DFT results

Within GGA-PBEsol, monoclinic Co3Ni2Si10 in C2/m, No. 12 (biaxial ε_∥ = -1.5%, (001) plane) is found to have a longest Co bond length in the first coordination shell of 2.301 Å and a strain perpendicular to the (001) plane of 1.469 %. Within GGA-PBEsol, tetragonal MnZnTe2 in P-4m2, No. 115 (biaxial ε_∥ = -0.75%, (001) plane) is found to have a unit-cell parameter a of 4.253 Å, a c lattice constant of 6.250 Å, a crystal density of 5.517 g/cm^3, an avg. NN distance r_NN of 2.633 Å, a shortest Te–neighbor distance in the first coordination shell of 2.627 Å and a longest Te bond length in the first coordination shell of 2.650 Å. Within PBE+D3, 1T-stannic selenide in P-3m1, No. 164 ([1-100]–[11-20] shear strain: +3%) is found to have a strain energy of 2.788 meV per atom and a shear stress component of 1.107 GPa. rhombohedral Sb in R-3m (at 6 GPa) was studied in GGA-PBE, where its volume change equals -11.58 %. rhombohedral Fe2PBr in R-3m, No. 166 (at 9 GPa) was studied in DFT-LDA (remark: doubtful), where its density of states within about 0.2 eV of the Fermi energy equals 0.585 states/eV per atom and its spin polarisation in the vicinity of the Fermi level equals -43.72 %. Within r²SCAN, In6ClBr5 in C2/m (remark: doubtful) is found to have an electron effective mass of 0.20 m₀. Within GGA-PBEsol, rhombohedral InScO3 in R-3, No. 148 is found to have an electron effective mass of 0.43 m₀. Si6GeC5 in P31m (+1% biaxial strain in the (0001) plane) was studied in HSE06@PBE, where its calculated minimum direct band gap equals 2.478 eV. β-LiPb was studied in GGA-PBE, where its bulk modulus equals 32 GPa. Within GGA-PBE, D0a TaNi3 (uniaxial strain ∥ [010]: -1.2%) is found to have a longest Ni bond length in the first coordination shell of 2.700 Å and a mean lateral strain ε_lat of 0.330 %. Within DFT-LDA, trigonal PbGeNAs in P3m1, No. 156 is found to have a density of states within about 0.2 eV of the Fermi energy of 0.309 states/eV per atom. WN in C2/m was studied in r²SCAN+rVV10, where its density of states within about 0.2 eV of the Fermi energy equals 0.183 states/eV per atom and its mean magnitude of the group velocity on the Fermi surface equals 6.498 10⁵ m/s. Within GGA-PBEsol, rhombohedral InFe3O6 in R3, No. 146 (remark: doubtful) is found to have an electron effective mass of 3.78 m₀. hexagonal CdPbSe2 in P-6m2, No. 187 was studied in r²SCAN+rVV10, where its E_form equals -0.40 eV per atom. Within GGA-PBEsol, orthorhombic Ba2CaZr3O9 in Cmmm, No. 65 is found to have a crystal density of 5.661 g/cm^3, an avg. NN distance r_NN of 2.234 Å, a unit-cell parameter a of 5.883 Å, a cell length b of 17.58 Å, a c lattice constant of 4.153 Å and a mean Zr-site bond distance (CN = 6) of 2.077 Å. triclinic TiGeSi2N4O2 in P1, No. 1 was studied in GGA-PBEsol (remark: doubtful), where its electron effective mass equals 1.39 m₀. rhombohedral In2SeS in R3m, No. 160 was studied in PBE+D3(BJ), where its hole effective mass (harmonic mean over directions) equals 0.170 m₀, its isotropic shear modulus μ (Hill approximation) equals 15.58 GPa, its isotropic Young's modulus in the Voigt–Reuss–Hill (VRH) scheme equals 39.57 GPa, its elastic constant C11 equals 69.17 GPa and its elastic constant C12 equals 22.58 GPa. NiSe in P42/mmc (+3% uniaxial strain along [001]) was studied in DFT-LDA, where its calculated band gap equals 0.00 eV. hexagonal CoCu in P-6m2, No. 187 was studied in PW91, where its magnetic moment equals 0.83 μ_B/atom. cubic Sn3SiC4 in P-43m, No. 215 was studied in GGA-PBEsol, where its electron effective mass equals 0.58 m₀. Within PET-OMat-S (machine-learned potential), tetragonal MnN (manganese mononitride) in I-4m2, No. 119 (biaxial ε_∥ = -1.5%, (001) plane) is found to have a volume of 9.9 Å³/atom. Within GGA-PBEsol, a two-dimensional crystal of Ge2Bi3SbTe8 (in-plane strain: +1.5%, biaxial) is found to have an avg. NN distance r_NN of 2.997 Å, a thickness t measured between outermost atomic centres of 10.76 Å, a shortest Bi–neighbor distance in the first coordination shell of 3.038 Å and a longest Bi bond length in the first coordination shell of 3.251 Å. Within PET-MAD-S 1.6 (machine-learned potential), tetragonal Pb3C2Ge in I-4m2, No. 119 is found to have an elastic constant C44 of 35.22 GPa. Within PW91, monoclinic Zr2Ti2Si3Ge in Pm, No. 6 (biaxial ε_∥ = -1.2%, (100) plane) is found to have a density of states within about 0.2 eV of the Fermi energy of 0.357 states/eV per atom. orthorhombic K6SiTe in Pmmm, No. 47 was studied in PET-MAD-S 1.6 (machine-learned potential), where its E_form equals -0.28 eV per atom. Within GGA-PBE, W2MoO9 in Cmmm (-2% uniaxial strain along [100]) is found to have a volume of 15.1 Å³/atom. Within MACE-MPA-0 (machine-learned potential), orthorhombic CsSnI2Br in Imma, No. 74 (Imma atomic arrangement) is found to have a total-energy difference E − E(ordered P4/mmm) of 3.815 meV per atom. Within WC, L10 FePt in P4/mmm (-1.6% biaxial strain in the (001) plane) is found to have a density of states within about 0.2 eV of the Fermi energy of 0.616 states/eV per atom, a mean magnitude of the group velocity on the Fermi surface of 5.223 10⁵ m/s, a spin polarisation in the vicinity of the Fermi level of -31.62 %, a highest spin magnetic moment among all atomic sites of 2.788 μ_B, a strain energy of 8.459 meV per atom and a ⟨σ_∥⟩ (tension positive) of -6.476 GPa. When FePt (P4/mmm) is measured, the ordered moment is 2.8 μB (for Fe, by neutron diffraction, on a bulk sample). Within rev-vdW-DF2, ZnMn2Te4 in Fd-3m (+1.6% biaxial strain in the (110) plane) is found to have a magnetic moment of 1.12 μ_B/atom. monoclinic Ir2Co5Ni in C2/m, No. 12 (uniaxial strain ∥ [100]: +0.8%) was studied in GGA-PBEsol, where its volume equals 11.5 Å³/atom. Within GGA-PBE, WC-type niobium(III) nitride (under uniaxial strain of +3% in the [1-100] direction, other dimensions fixed) is found to have a calculated band gap of 0.00 eV. When unstrained NbN (phase not stated) is measured, the band gap is 0 eV (a metal, no gap). GeSi3 in C2/m (at 3 GPa) was studied in GFN1-xTB (tight binding) (remark: without LO-TO splitting), where its highest phonon wavenumber at q = 0 (without LO–TO splitting) equals 470 cm^-1. In the lab, Si0.75Ge0.25 (diamond-type random alloy, Fd-3m) shows a highest zone-centre phonon of 502 cm⁻¹ (film, 300 K, Raman scattering).